Relaxed structures from a DFT study of interstitial Au in MgF2 (P42/mnm)

They can include metastable forms and reference structures, such as a clean host or a free molecule. Learned potentials proposed many of the starting structures, and made any amorphous part.

A periodic cell (AuF52Mg26, charge +3), relaxed in r2SCAN with forces of up to 0.56 eV/Å left:
79
Lattice="9.2388 0 -3.0447 0 4.6194 -9.1341 4.6194 9.2388 0" pbc="T T T"
Mg 6.931 7.11 -10.694
F 10.13 8.57 -10.708
Mg 11.503 11.374 -10.736
F 8.211 10.185 -10.616
F 10.318 13.038 -10.633
F 8.1 5.359 -10.481
F 12.519 12.353 -9.16
Mg 9.435 4.543 -9.121
Mg 6.653 4.564 -9.138
Au 3.549 5.242 -9.124
F 10.462 6.15 -9.071
F 1.161 6.212 -9.081
F 5.941 6.28 -9.142
F 3.377 7.266 -9.138
F 7.906 7.853 -9.149
Mg 9.207 9.326 -9.117
Mg 4.744 9.381 -9.141
F 10.581 10.73 -9.129
F 6.024 10.821 -9.13
F 7.979 12.536 -9.134
F 8.07 5.366 -7.808
F 1.035 3.844 -7.674
F 3.601 9.984 -7.675
F 5.694 3.806 -7.635
Mg 11.552 6.957 -7.581
Mg 6.954 7.104 -7.584
F 10.198 8.432 -7.634
F 5.578 8.463 -7.63
F 12.857 10.028 -7.613
F 8.271 10.149 -7.605
Mg 2.031 7.112 -7.465
Mg 11.534 11.394 -7.534
Mg 6.921 11.531 -7.542
F 3.429 5.438 -7.224
F 5.954 6.092 -6.175
F 3.291 3.154 -6.078
F 7.849 3.159 -6.099
Mg 9.134 4.66 -6.121
F 10.521 6.07 -6.143
F 3.204 7.818 -6.109
F 7.896 7.817 -6.08
Mg 4.596 9.23 -6.08
Mg 9.238 9.248 -6.095
F 5.902 10.735 -6.089
Mg 4.741 4.535 -5.991
F 10.545 10.704 -6.037
Mg 2.326 2.274 -4.567
F 3.653 5.479 -4.588
F 8.157 5.505 -4.635
Mg 11.51 6.881 -4.603
Mg 6.869 6.956 -4.594
F 5.55 8.377 -4.582
F 10.254 8.371 -4.643
F 8.305 10.088 -4.551
F 12.871 10.088 -4.564
Mg 6.917 2.298 -4.54
F 5.572 3.724 -4.463
F 0.946 3.753 -4.519
F 10.085 3.899 -4.547
F 1.224 1.463 -3.118
F 7.899 3.196 -3.054
Mg 9.079 4.764 -3.073
F 5.892 6.101 -3.061
F 10.471 6.133 -3.1
F 7.917 7.755 -3.067
Mg 9.358 9.134 -3.139
F 6.002 1.429 -2.967
F 3.169 3.192 -3.002
Mg 4.535 4.64 -3.034
F 3.295 7.726 -3.012
F 12.498 7.721 -3.029
Mg 4.583 9.197 -3.05
Mg 13.739 9.223 -3.044
F 3.439 0.808 -1.907
Mg 1.969 2.435 -1.669
Mg 6.861 6.95 -1.614
F 5.55 3.839 -1.514
F 5.633 8.478 -1.475
F 3.58 5.405 -1.443

A periodic cell (AuF52Mg26, charge +1), relaxed in r2SCAN with forces of up to 0.10 eV/Å left:
79
Lattice="9.2388 0 -3.0447 0 4.6194 -9.1341 4.6194 9.2388 0" pbc="T T T"
F 8.441 5.646 -10.756
F 10.132 12.791 -10.752
Mg 7.015 6.988 -10.699
F 10.06 8.408 -10.693
Mg 11.725 11.565 -10.742
F 8.447 10.417 -10.515
F 6.58 5.886 -9.157
F 1.409 6.027 -9.164
Mg 4.574 9.199 -9.157
Mg 9.16 4.709 -9.13
Au 4.464 5.663 -9.121
F 10.462 6.166 -9.082
F 3.086 7.898 -9.139
F 7.798 7.988 -9.134
Mg 9.274 9.183 -9.116
F 5.986 10.562 -9.146
F 10.656 10.713 -9.146
Mg 9.33 12.129 -9.149
F 7.523 12.504 -9.138
F 12.406 12.506 -9.133
F 5.47 8.217 -7.662
F 12.945 10.128 -7.675
F 8.445 10.39 -7.747
Mg 11.532 6.936 -7.611
Mg 2.142 6.984 -7.583
Mg 7.012 6.963 -7.585
F 10.123 8.381 -7.581
F 3.765 10.139 -7.608
Mg 6.746 11.537 -7.577
F 5.395 12.928 -7.583
F 5.495 3.544 -7.531
F 8.4 5.602 -7.518
Mg 11.707 11.57 -7.527
F 3.366 5.521 -7.225
F 3.158 3.174 -6.111
Mg 9.277 4.647 -6.083
F 6.012 5.995 -6.133
F 10.674 6.015 -6.084
F 3.111 7.908 -6.104
F 7.79 7.959 -6.101
Mg 4.62 9.153 -6.102
Mg 9.249 9.314 -6.086
F 6.015 10.541 -6.092
F 10.707 10.633 -6.086
F 7.858 3.274 -6.034
Mg 4.579 4.584 -6.05
F 8.326 0.964 -4.57
Mg 2.264 2.312 -4.58
F 0.856 3.72 -4.624
F 5.471 3.662 -4.555
F 8.35 5.621 -4.593
Mg 6.901 6.931 -4.596
Mg 11.556 6.953 -4.6
F 5.481 8.279 -4.561
F 10.131 8.328 -4.595
F 8.332 10.194 -4.605
Mg 6.92 2.335 -4.536
F 10.084 3.769 -4.53
F 3.7 5.549 -4.546
F 1.229 1.491 -3.12
F 3.104 3.293 -3.066
Mg 9.21 4.758 -3.058
F 6.03 5.928 -3.074
F 7.796 7.795 -3.053
F 3.184 7.876 -3.07
F 12.483 7.884 -3.106
Mg 9.219 9.215 -3.1
Mg 4.564 9.26 -3.073
F 6.04 1.381 -3.009
F 7.789 3.373 -3.045
Mg 4.569 4.59 -3.049
F 10.71 6.024 -3.048
F 3.408 0.923 -1.926
Mg 2.154 2.366 -1.595
Mg 6.752 6.917 -1.578
F 5.446 8.331 -1.583
F 5.461 3.615 -1.511
F 3.735 5.555 -1.528
Mg 0.017 0.03 -0.041

A periodic cell (AuF52Mg26, charge -1), relaxed in r2SCAN with forces of up to 0.12 eV/Å left:
79
Lattice="9.2388 0 -3.0447 0 4.6194 -9.1341 4.6194 9.2388 0" pbc="T T T"
F 8.246 9.964 -10.791
F 10.266 12.993 -10.753
F 8.324 5.51 -10.669
Mg 6.967 6.956 -10.677
Mg 11.612 11.561 -10.65
F 10.184 8.396 -10.591
F 8.341 11.936 -9.351
Mg 4.765 4.567 -9.201
F 6.093 6.005 -9.178
Mg 9.206 4.602 -9.134
F 10.584 6.078 -9.069
F 7.832 7.848 -9.121
F 3.198 7.875 -9.144
Mg 4.63 9.236 -9.139
Mg 9.184 9.321 -9.149
F 6.048 10.608 -9.148
F 10.672 10.628 -9.135
F 7.675 3.311 -9.044
Au 2.34 4.63 -8.418
F 5.506 3.734 -7.565
F 8.325 5.55 -7.624
Mg 6.894 6.91 -7.593
Mg 11.512 6.967 -7.598
F 5.557 8.362 -7.602
F 10.125 8.374 -7.613
F 3.714 10.119 -7.608
F 8.275 10.084 -7.553
F 12.965 10.19 -7.609
Mg 6.893 11.46 -7.552
Mg 11.509 11.546 -7.59
Mg 2.346 7.045 -7.546
F 4.166 6.048 -7.357
F 5.062 12.479 -7.402
F 7.831 3.229 -6.085
Mg 4.627 4.668 -6.063
Mg 9.209 4.658 -6.12
F 10.597 6.066 -6.116
F 7.839 7.828 -6.073
Mg 4.626 9.24 -6.074
Mg 9.224 9.22 -6.083
F 10.597 10.648 -6.095
F 3.261 3.172 -6.001
F 6.188 5.926 -5.996
F 3.156 7.965 -5.995
F 6.074 10.543 -5.998
F 10.264 3.864 -4.704
F 12.841 10.087 -4.667
Mg 6.908 2.315 -4.591
F 0.895 3.701 -4.566
F 5.518 3.709 -4.552
Mg 11.519 6.894 -4.578
F 5.522 8.287 -4.575
F 10.139 8.31 -4.586
F 8.341 10.136 -4.554
Mg 2.313 2.302 -4.529
F 8.383 5.534 -4.539
F 3.691 5.556 -4.543
Mg 6.977 6.918 -4.534
F 6.051 1.406 -3.07
F 3.237 3.224 -3.052
F 7.834 3.2 -3.103
Mg 9.315 4.518 -3.085
F 6.018 6.01 -3.057
F 3.19 7.834 -3.053
F 12.414 7.836 -3.113
Mg 4.606 9.214 -3.079
Mg 9.276 9.245 -3.072
Mg 13.754 9.26 -3.121
F 1.402 1.374 -3.036
Mg 4.62 4.626 -3.046
F 10.66 5.998 -3.02
F 7.86 7.85 -3.036
F 3.816 0.99 -1.61
F 5.458 8.242 -1.616
Mg 2.304 2.329 -1.53
F 5.533 3.705 -1.527
F 3.709 5.524 -1.526
Mg 6.971 6.879 -1.536
F 0.916 1.899 -0.225

A periodic cell (AuF52Mg26, atomic moments summing to 0.7 μB), relaxed in r2SCAN:
79
Lattice="9.2388 0 -3.0447 0 4.6194 -9.1341 4.6194 9.2388 0" pbc="T T T"
F 10.254 12.978 -10.755
F 8.32 5.516 -10.658
Mg 6.963 6.972 -10.676
F 8.26 10.023 -10.74
Mg 11.581 11.527 -10.657
F 10.165 8.399 -10.627
F 8.24 12.076 -9.304
Mg 4.837 4.578 -9.202
F 6.105 6.028 -9.162
Mg 9.195 4.613 -9.118
F 10.625 6.045 -9.134
F 3.202 7.864 -9.148
F 7.846 7.85 -9.128
Mg 4.627 9.236 -9.14
Mg 9.21 9.28 -9.142
F 6.042 10.618 -9.147
F 10.639 10.64 -9.136
F 12.331 12.521 -9.084
Au 2.341 4.624 -8.409
F 5.523 3.73 -7.576
F 8.336 5.555 -7.617
Mg 6.931 6.939 -7.595
Mg 11.529 6.936 -7.596
F 5.542 8.348 -7.605
F 10.14 8.339 -7.62
F 3.723 10.125 -7.6
F 8.307 10.08 -7.575
F 12.966 10.179 -7.608
Mg 11.529 11.535 -7.596
Mg 2.342 7.104 -7.55
Mg 6.896 11.387 -7.55
F 5.174 12.574 -7.455
F 4.061 5.94 -7.431
F 3.227 3.201 -6.074
F 7.823 3.232 -6.089
Mg 4.651 4.649 -6.058
Mg 9.211 4.641 -6.106
F 10.611 6.035 -6.111
F 7.843 7.846 -6.076
Mg 4.629 9.232 -6.065
Mg 9.25 9.216 -6.082
F 10.602 10.651 -6.099
F 6.137 5.97 -6.037
F 3.172 7.943 -6.002
F 6.065 10.548 -6.004
F 10.214 3.809 -4.652
F 12.843 10.101 -4.659
Mg 6.901 2.319 -4.587
F 0.894 3.702 -4.57
F 5.518 3.712 -4.55
F 3.698 5.538 -4.56
F 8.355 5.543 -4.553
Mg 6.962 6.934 -4.551
Mg 11.516 6.89 -4.58
F 5.521 8.296 -4.563
F 10.144 8.313 -4.575
F 8.348 10.159 -4.566
Mg 2.314 2.314 -4.543
F 6.039 1.409 -3.05
F 3.236 3.223 -3.054
F 7.856 3.196 -3.094
Mg 9.269 4.576 -3.08
F 6.008 6.023 -3.06
F 12.414 7.808 -3.091
Mg 4.617 9.221 -3.068
Mg 9.254 9.25 -3.07
Mg 13.679 9.26 -3.114
F 1.412 1.382 -3.035
Mg 4.616 4.632 -3.043
F 10.646 5.994 -3.03
F 3.211 7.821 -3.041
F 7.844 7.855 -3.034
Mg 6.945 6.88 -1.551
F 3.777 0.945 -1.536
Mg 2.311 2.345 -1.546
F 5.534 3.716 -1.527
F 3.706 5.52 -1.52
F 5.495 8.299 -1.538
F 1.018 1.759 -0.167

A periodic cell (AuF52Mg26, charge +2, atomic moments summing to 1 μB), relaxed in r2SCAN:
79
Lattice="9.2388 0 -3.0447 0 4.6194 -9.1341 4.6194 9.2388 0" pbc="T T T"
F 8.394 5.641 -10.688
Mg 6.94 6.964 -10.704
F 10.017 8.365 -10.723
Mg 11.708 11.572 -10.732
F 10.059 12.775 -10.656
F 8.452 10.42 -10.472
F 6.136 5.991 -9.151
Mg 9.201 4.678 -9.131
Au 4.073 5.518 -9.15
F 1.582 5.948 -9.144
F 10.566 6.1 -9.117
F 3.08 7.923 -9.143
F 7.747 7.901 -9.136
Mg 9.248 9.066 -9.118
Mg 4.591 9.218 -9.146
F 6.019 10.565 -9.145
F 10.715 10.608 -9.148
Mg 9.277 11.856 -9.14
F 7.539 12.541 -9.136
F 12.4 12.518 -9.146
F 8.469 10.404 -7.808
F 5.443 3.534 -7.626
F 8.335 5.595 -7.617
Mg 6.935 6.948 -7.578
F 5.42 8.215 -7.635
F 10.096 8.315 -7.58
F 3.792 10.18 -7.614
F 13.004 10.184 -7.637
Mg 6.729 11.536 -7.573
F 5.408 12.944 -7.606
Mg 2.178 7.072 -7.537
Mg 11.712 11.583 -7.545
F 3.668 5.71 -7.177
F 3.159 3.225 -6.151
Mg 9.227 4.686 -6.109
F 6.078 5.944 -6.098
F 10.681 5.99 -6.102
F 3.077 7.985 -6.065
F 7.77 7.972 -6.126
Mg 4.618 9.195 -6.083
Mg 9.261 9.295 -6.1
F 6.047 10.547 -6.084
F 10.715 10.63 -6.106
F 7.801 3.324 -6.045
Mg 4.676 4.526 -6.008
F 8.406 1.026 -4.562
Mg 2.294 2.32 -4.591
F 0.837 3.697 -4.604
F 3.749 5.555 -4.562
F 8.367 5.671 -4.591
Mg 11.559 6.931 -4.604
Mg 6.911 6.964 -4.593
F 5.475 8.281 -4.56
F 10.125 8.277 -4.636
F 8.372 10.195 -4.612
Mg 6.943 2.328 -4.542
F 5.466 3.61 -4.509
F 10.023 3.766 -4.542
Mg 2.328 6.923 -4.549
Mg 9.221 0.047 -3.063
F 1.348 1.436 -3.086
F 3.08 3.358 -3.093
Mg 9.178 4.764 -3.066
F 6.054 5.931 -3.08
F 3.192 7.887 -3.055
F 12.432 7.921 -3.1
Mg 9.297 9.157 -3.141
Mg 4.591 9.264 -3.061
F 6.113 1.304 -3.042
F 7.762 3.374 -3.023
Mg 4.58 4.613 -3.041
F 10.693 6.025 -3.034
F 7.786 7.852 -3.014
F 3.679 1.112 -1.985
Mg 2.149 2.467 -1.634
Mg 6.729 6.921 -1.586
F 5.421 3.61 -1.515
F 3.752 5.576 -1.514
F 5.444 8.341 -1.543

A periodic cell (AuF52Mg26, charge +3), relaxed in r2SCAN with forces of up to 0.32 eV/Å left:
79
Lattice="9.2388 0 -3.0447 0 4.6194 -9.1341 4.6194 9.2388 0" pbc="T T T"
F 8.283 10.213 -10.701
F 8.346 5.589 -10.629
Mg 6.866 6.932 -10.65
F 10.008 8.354 -10.642
Mg 11.428 11.532 -10.613
F 10.029 12.941 -10.621
Mg 4.401 4.805 -9.295
F 1.408 6.039 -9.159
Mg 9.021 9.274 -9.193
F 7.669 12.607 -9.179
Mg 0.035 4.598 -9.088
Mg 9.293 4.739 -9.134
F 6.007 5.945 -9.114
F 7.74 7.85 -9.133
F 3.151 7.98 -9.132
Mg 4.584 9.321 -9.077
F 10.645 10.488 -9.082
F 6.063 10.611 -9.103
F 7.701 3.362 -8.906
F 5.072 3.678 -7.856
F 3.653 5.755 -7.692
Mg 2.209 7.084 -7.668
Mg 11.513 9.527 -7.657
Mg 6.873 6.947 -7.639
F 5.45 8.295 -7.62
F 10.045 8.289 -7.626
F 8.359 10.222 -7.602
Mg 6.922 11.609 -7.629
F 0.839 3.69 -7.536
F 8.379 5.579 -7.549
F 3.726 10.252 -7.506
Au 6.815 3.403 -7.138
F 12.334 8.114 -6.292
Mg 4.339 4.845 -6.175
F 5.956 5.954 -6.17
F 3.187 3.333 -6.093
F 1.5 6.052 -6.116
F 7.725 7.844 -6.109
Mg 4.798 9.292 -6.113
F 10.762 10.353 -6.072
F 6.151 10.649 -6.09
F 8.325 3.063 -6.001
Mg 9.455 4.746 -6.044
F 10.774 6.095 -6.012
Mg 9.049 9.232 -6.04
F 3.058 8.108 -5.922
F 5.875 3.531 -5.371
F 8.308 5.514 -4.651
Mg 2.324 2.383 -4.563
F 0.979 3.844 -4.585
Mg 6.909 6.881 -4.586
F 5.51 8.252 -4.591
F 10.049 8.316 -4.581
F 13.048 10.066 -4.568
F 3.974 10.246 -4.576
F 8.355 10.25 -4.559
Mg 7.012 2.043 -4.48
F 10.189 3.789 -4.521
F 3.789 5.563 -4.502
Mg 2.304 6.811 -4.547
Mg 11.533 7.063 -4.467
F 7.732 3.231 -3.102
F 3.231 3.35 -3.077
Mg 9.169 4.651 -3.065
F 6.037 5.926 -3.092
F 7.739 7.872 -3.073
Mg 9.175 9.219 -3.061
F 5.988 1.362 -3.027
F 1.462 1.468 -3.044
F 10.592 6.047 -3.029
Mg 4.826 9.243 -3.028
Mg 4.533 4.748 -2.861
F 12.371 7.933 -2.925
F 3.677 1.05 -1.658
Mg 2.305 2.41 -1.529
F 5.452 3.72 -1.487
Mg 6.88 6.926 -1.538
F 5.44 8.217 -1.512
F 3.731 5.73 -1.431

A periodic cell (AuF52Mg26, charge +1), relaxed in r2SCAN:
79
Lattice="9.2388 0 -3.0447 0 4.6194 -9.1341 4.6194 9.2388 0" pbc="T T T"
F 8.345 5.567 -10.69
Mg 6.898 6.915 -10.668
F 10.129 8.298 -10.634
F 8.329 10.148 -10.649
Mg 11.53 11.539 -10.649
F 10.101 12.869 -10.622
Mg 9.27 4.666 -9.221
F 5.942 6.007 -9.185
F 7.733 7.883 -9.153
Mg 4.558 4.606 -9.135
F 1.476 5.945 -9.108
F 10.66 6.088 -9.136
F 3.298 7.795 -9.093
Mg 4.619 9.239 -9.122
Mg 9.207 9.184 -9.148
F 6.023 10.608 -9.114
F 10.64 10.562 -9.125
F 7.816 12.438 -9.124
F 12.455 12.473 -9.127
F 8.297 5.737 -7.816
F 5.521 3.713 -7.671
Mg 6.74 6.96 -7.712
F 3.735 5.531 -7.559
Mg 2.326 6.94 -7.615
F 10.081 8.184 -7.56
F 5.503 8.386 -7.555
F 8.313 10.065 -7.614
F 3.717 10.2 -7.62
F 12.942 10.219 -7.562
Mg 6.931 11.522 -7.615
Mg 11.439 11.523 -7.634
F 5.534 12.927 -7.636
Au 9.294 3.478 -6.545
F 3.425 3.051 -6.177
Mg 4.665 4.562 -6.09
F 6.073 5.985 -6.099
F 10.851 6.031 -6.107
Mg 9.015 6.09 -6.099
F 7.888 7.69 -6.086
F 3.223 7.923 -6.107
Mg 9.248 9.239 -6.112
Mg 4.586 9.338 -6.081
F 10.645 10.544 -6.086
F 6.066 10.634 -6.046
F 7.374 3.32 -5.923
F 1.443 3.84 -4.95
F 8.363 0.973 -4.584
Mg 2.544 2.236 -4.607
F 3.801 5.558 -4.597
Mg 2.447 6.964 -4.613
F 10.077 8.147 -4.638
F 5.474 8.35 -4.596
F 8.404 10.031 -4.559
Mg 6.809 2.214 -4.467
F 5.402 3.607 -4.486
Mg 6.747 6.922 -4.475
Mg 11.666 6.948 -4.526
F 8.271 5.629 -4.446
F 10.243 3.619 -4.307
F 1.504 1.338 -3.085
F 10.651 6.027 -3.059
F 6.009 1.259 -3.001
F 3.209 3.197 -3.017
F 7.765 3.218 -3.045
Mg 4.581 4.596 -3.01
Mg 9.23 4.593 -3.018
F 5.958 5.994 -2.984
F 7.751 7.83 -3.04
F 3.247 7.896 -3.041
F 12.434 7.906 -3.02
Mg 9.232 9.108 -3.019
Mg 4.649 9.256 -3.028
F 3.708 0.853 -1.549
Mg 2.369 2.274 -1.475
F 5.493 3.676 -1.514
F 3.738 5.534 -1.489
Mg 6.913 6.9 -1.488
F 5.504 8.309 -1.52
Mg 0.024 0.017 -0.006

A periodic cell (AuF52Mg26, charge -1), relaxed in r2SCAN with forces of up to 0.17 eV/Å left:
79
Lattice="9.2388 0 -3.0447 0 4.6194 -9.1341 4.6194 9.2388 0" pbc="T T T"
F 8.347 5.535 -10.66
F 10.171 8.367 -10.651
Mg 11.52 11.577 -10.669
F 10.104 12.954 -10.68
Mg 6.958 6.943 -10.625
F 8.343 10.176 -10.603
F 10.592 6.112 -9.255
F 12.271 12.598 -9.222
Mg 0.011 4.631 -9.12
Mg 4.661 4.603 -9.109
Mg 9.263 4.57 -9.137
F 1.396 6.036 -9.139
F 6.036 6.029 -9.133
F 7.897 7.841 -9.117
F 3.229 7.876 -9.146
Mg 4.64 9.274 -9.116
Mg 9.285 9.257 -9.119
F 6.049 10.66 -9.127
F 10.669 10.651 -9.134
F 7.888 12.441 -9.112
Mg 2.326 6.949 -7.659
F 5.557 3.706 -7.604
F 3.736 5.54 -7.606
F 8.343 5.499 -7.636
Mg 6.975 6.948 -7.624
F 5.509 8.283 -7.635
F 10.217 8.37 -7.635
F 8.4 10.128 -7.615
F 12.912 10.093 -7.616
F 3.738 10.205 -7.6
Mg 6.986 11.521 -7.63
Mg 11.621 11.59 -7.627
F 5.575 12.94 -7.645
F 3.308 3.153 -6.152
F 6.175 5.959 -6.159
F 3.211 7.917 -6.177
F 6.181 10.413 -6.23
Mg 4.68 4.628 -6.098
F 7.814 7.868 -6.073
Mg 9.307 9.187 -6.061
Mg 4.635 9.25 -6.112
F 10.668 10.66 -6.099
F 7.82 3.253 -6.043
Mg 9.045 4.783 -5.928
F 10.08 6.523 -5.736
F 0.498 3.027 -5.01
Mg 2.267 2.165 -4.666
F 4.169 5.922 -4.729
F 8.329 0.919 -4.556
F 5.555 3.739 -4.553
Mg 2.38 7.018 -4.645
F 5.512 8.36 -4.559
F 8.323 10.104 -4.602
Mg 6.914 2.304 -4.538
Mg 6.858 6.948 -4.55
Mg 11.507 6.992 -4.529
F 10.06 3.685 -4.449
F 8.15 5.491 -4.38
F 10.27 8.556 -4.428
Au 2.15 4.606 -3.834
F 7.827 7.881 -3.055
F 1.425 1.375 -3.034
F 6.019 1.453 -2.979
F 7.84 3.211 -3.004
Mg 4.684 4.636 -3.001
Mg 9.214 4.632 -2.974
F 10.62 6.035 -3.018
F 6.039 6.06 -2.954
F 3.193 7.848 -3.027
F 12.478 7.853 -3.024
Mg 4.604 9.247 -3.029
Mg 9.193 9.341 -2.997
F 3.664 2.84 -2.833
Mg 2.315 2.322 -1.522
F 3.741 5.597 -1.458
Mg 6.962 6.976 -1.502
F 5.534 8.351 -1.512
F 3.634 0.815 -1.404
F 5.641 3.798 -1.449

A periodic cell (AuF52Mg26, charge +1), relaxed in r2SCAN with forces of up to 0.21 eV/Å left:
79
Lattice="9.2388 0 -3.0447 0 4.6194 -9.1341 4.6194 9.2388 0" pbc="T T T"
Mg 9.235 4.646 -12.167
F 8.385 5.647 -10.675
Mg 6.886 6.916 -10.663
F 10.043 8.337 -10.651
F 8.276 10.205 -10.706
Mg 11.51 11.575 -10.634
F 10.037 12.93 -10.637
F 12.54 12.585 -9.402
Mg 4.438 4.735 -9.223
Mg 9.269 4.681 -9.177
F 1.407 6.062 -9.18
F 10.674 6.077 -9.155
Mg 4.595 9.294 -9.151
Mg 9.04 9.26 -9.21
F 10.632 10.479 -9.157
F 7.669 12.573 -9.233
F 6.006 5.947 -9.13
F 3.203 7.913 -9.111
F 7.74 7.852 -9.129
F 6.047 10.616 -9.124
F 4.993 3.628 -7.778
F 0.95 3.78 -7.636
F 8.43 5.635 -7.585
F 3.677 5.698 -7.587
Mg 6.876 6.895 -7.635
Mg 2.24 7.027 -7.646
F 5.474 8.283 -7.64
F 10.062 8.355 -7.622
Mg 11.446 9.719 -7.601
F 3.733 10.179 -7.595
F 8.331 10.194 -7.615
Mg 6.939 11.627 -7.644
Au 6.94 3.376 -7.196
F 12.307 8.132 -6.28
F 3.138 3.293 -6.061
Mg 4.515 4.649 -6.093
F 5.992 5.964 -6.12
F 10.725 6.105 -6.069
F 7.715 7.845 -6.114
Mg 4.757 9.273 -6.143
F 6.114 10.64 -6.124
Mg 9.403 4.713 -6.046
Mg 9.027 9.227 -6.016
F 10.637 10.373 -5.976
F 3.055 8.129 -5.938
F 8.338 3.102 -5.708
Mg 2.281 2.361 -4.558
F 5.49 3.664 -4.594
F 0.924 3.792 -4.579
F 3.747 5.598 -4.557
F 8.352 5.575 -4.604
Mg 2.303 6.852 -4.582
Mg 6.902 6.891 -4.578
F 5.506 8.28 -4.585
F 10.021 8.268 -4.572
F 12.947 10.098 -4.567
F 3.978 10.243 -4.582
Mg 6.927 2.257 -4.522
F 10.306 3.884 -4.493
Mg 11.538 7.008 -4.52
F 8.283 10.194 -4.525
F 3.186 3.313 -3.07
Mg 9.212 4.66 -3.059
F 6.02 5.983 -3.074
F 7.745 7.883 -3.069
F 1.445 1.45 -3.013
F 6.017 1.352 -3.034
F 7.787 3.261 -3.031
Mg 4.633 4.612 -3.046
F 10.628 6.057 -3.019
F 12.415 7.905 -3.04
Mg 9.201 9.224 -3.04
Mg 4.759 9.274 -3.018
F 3.696 1.024 -1.599
F 3.741 5.642 -1.558
Mg 6.862 6.936 -1.555
Mg 2.323 2.408 -1.524
F 5.477 3.694 -1.514
F 5.438 8.267 -1.53

A periodic cell (AuF52Mg26, charge +1), relaxed in r2SCAN with forces of up to 0.44 eV/Å left:
79
Lattice="9.2388 0 -3.0447 0 4.6194 -9.1341 4.6194 9.2388 0" pbc="T T T"
Mg 6.933 6.739 -10.755
F 10.177 8.327 -10.699
F 10.14 13.028 -10.664
F 8.303 5.439 -10.64
Mg 11.481 11.616 -10.624
F 8.11 9.982 -10.521
Au 3.542 9.294 -9.513
Mg 9.374 9.194 -9.159
Mg 4.587 4.636 -9.118
Mg 9.215 4.563 -9.1
F 1.273 5.983 -9.118
F 5.98 6.04 -9.144
F 10.527 6.021 -9.05
F 7.82 7.76 -9.146
Mg 6.446 9.125 -9.136
F 10.504 10.729 -9.115
F 5.952 10.901 -9.15
F 7.89 12.429 -9.144
F 12.396 12.509 -9.109
F 3.308 7.292 -8.994
F 8.066 9.978 -7.791
F 0.92 3.768 -7.59
F 5.556 3.761 -7.605
F 8.312 5.447 -7.577
Mg 11.539 6.912 -7.594
F 5.683 8.323 -7.581
F 10.099 8.33 -7.615
F 12.917 10.163 -7.636
Mg 11.537 11.561 -7.618
Mg 6.927 11.676 -7.578
F 3.589 5.341 -7.53
Mg 6.916 6.741 -7.54
Mg 2.21 6.752 -7.53
F 3.567 10.249 -7.322
F 12.311 7.999 -6.171
F 10.52 10.668 -6.152
F 3.28 3.127 -6.053
F 7.855 3.17 -6.083
Mg 4.614 4.564 -6.057
Mg 9.26 4.569 -6.065
F 10.597 6.027 -6.069
F 3.199 7.771 -6.112
F 7.84 7.762 -6.11
Mg 4.604 9.218 -6.099
Mg 9.146 9.237 -6.122
F 6.014 10.652 -6.124
F 5.962 5.988 -6.047
Mg 2.288 2.288 -4.551
Mg 6.898 2.273 -4.612
F 0.934 3.697 -4.556
F 5.552 3.695 -4.558
F 3.677 5.489 -4.577
F 8.292 5.47 -4.577
Mg 6.917 6.912 -4.576
Mg 11.441 7.08 -4.621
F 5.514 8.32 -4.567
F 10.073 8.393 -4.605
F 8.24 10.104 -4.589
F 12.87 10.099 -4.573
F 10.188 3.696 -4.523
F 1.336 1.411 -3.061
F 5.956 1.375 -3.107
F 7.885 3.105 -3.067
Mg 4.654 4.619 -3.075
Mg 9.17 4.589 -3.055
F 7.881 7.789 -3.08
Mg 9.187 9.239 -3.073
Mg 13.805 9.187 -3.065
Mg 4.556 9.264 -3.082
F 3.249 3.174 -2.998
F 6.088 6.007 -3.046
F 10.487 6.108 -3.03
F 12.398 7.823 -3.048
F 3.824 6.023 -1.918
F 3.618 0.799 -1.556
F 5.781 3.721 -1.63
Mg 6.921 7.066 -1.571
F 5.52 8.399 -1.577
Mg 2.245 2.189 -1.515

A periodic cell (AuF52Mg26, charge +1), relaxed in r2SCAN with forces of up to 0.21 eV/Å left:
79
Lattice="9.2388 0 -3.0447 0 4.6194 -9.1341 4.6194 9.2388 0" pbc="T T T"
F 10.134 8.245 -10.755
F 8.292 5.567 -10.657
Mg 6.921 6.968 -10.678
F 8.376 10.146 -10.679
Mg 11.571 11.524 -10.7
F 10.205 12.94 -10.728
F 5.923 10.552 -9.388
Mg 9.362 9.155 -9.252
F 7.909 12.541 -9.291
Mg 4.776 4.63 -9.249
Mg 4.559 9.195 -9.173
F 10.747 10.553 -9.218
Mg 9.108 4.633 -9.098
F 1.436 5.878 -9.116
F 6.06 6.04 -9.116
F 3.207 7.755 -9.121
F 7.823 7.909 -9.125
F 12.374 12.473 -9.115
F 8.796 10.228 -7.772
F 10.166 8.216 -7.656
F 0.734 3.734 -7.609
Mg 2.572 3.675 -7.613
F 5.464 3.688 -7.614
F 3.617 5.347 -7.625
F 8.314 5.571 -7.592
Mg 2.262 6.897 -7.645
Mg 6.949 6.967 -7.617
F 5.419 8.255 -7.575
F 3.689 10.094 -7.636
Mg 11.5 11.499 -7.615
F 12.74 9.99 -7.519
Au 6.87 10.366 -7.139
F 7.799 3.232 -6.129
Mg 9.215 4.604 -6.081
F 1.418 5.883 -6.15
F 10.615 5.977 -6.083
F 6.061 6.059 -6.113
F 3.136 7.711 -6.115
F 7.862 7.902 -6.124
Mg 9.382 9.185 -6.089
Mg 4.792 4.65 -5.989
Mg 4.373 9.151 -6.032
F 10.633 10.66 -6.038
F 3.26 3.395 -5.882
F 5.466 10.764 -5.718
Mg 6.955 2.316 -4.561
F 10.115 3.653 -4.572
F 0.894 3.766 -4.56
F 8.32 5.549 -4.593
F 3.778 5.551 -4.558
Mg 2.296 6.818 -4.552
Mg 11.537 6.878 -4.576
Mg 6.943 6.97 -4.573
F 5.487 8.315 -4.61
F 10.161 8.296 -4.559
F 8.328 10.16 -4.597
F 12.94 10.155 -4.598
Mg 2.275 2.335 -4.484
F 5.59 3.717 -4.509
F 6.043 1.386 -3.057
Mg 9.221 4.631 -3.091
F 6.026 6.017 -3.092
F 10.641 5.98 -3.059
F 12.44 7.811 -3.078
F 7.832 7.867 -3.065
Mg 9.243 9.249 -3.079
Mg 13.741 9.246 -3.087
F 1.386 1.359 -3.02
F 3.204 3.216 -3.018
F 7.843 3.23 -3.049
Mg 4.622 4.615 -3.018
F 3.21 7.769 -3.04
Mg 4.604 9.182 -3.04
Mg 6.926 6.898 -1.566
F 3.769 0.935 -1.537
Mg 2.3 2.269 -1.521
F 5.48 3.644 -1.531
F 3.637 5.459 -1.542
F 5.512 8.318 -1.509
